Simulation summary

We ran r2SCAN+U on KNiO2 in No. 12 and found that its calculated smallest valence-to-conduction band separation at the same k-point is 1.99 eV. Experiment gives BaMn2Sb2 (I4/mmm) a band gap of 0.41 eV (tetragonal ThCr2Si2-type, four-probe electrical resistivity). We ran HSE on BaMn2Sb2 in No. 139 and found that its calculated smallest valence-to-conduction band separation at the same k-point is 1.16 eV. We ran HSE on AuPS4 in No. 2 and found that its calculated smallest valence-to-conduction band separation at the same k-point is 2.27 eV. We ran r2SCAN+rVV10 on AuF3 in P6122 and found that its calculated smallest valence-to-conduction band separation at the same k-point is 2.10 eV. When K2Pt3S4 in No. 70 is calculated with GGA-PBEsol, the calculated smallest valence-to-conduction band separation at the same k-point is 1.50 eV. We ran r²SCAN on Mg(BF4)Br in P42/ncm and found that its calculated smallest valence-to-conduction band separation at the same k-point is 5.60 eV. When NaNbN2 in I41/amd is calculated with HSE, the calculated smallest valence-to-conduction band separation at the same k-point is 0.50 eV. When PdF2 in No. 2 is calculated with r²SCAN, the calculated smallest valence-to-conduction band separation at the same k-point is 1.08 eV.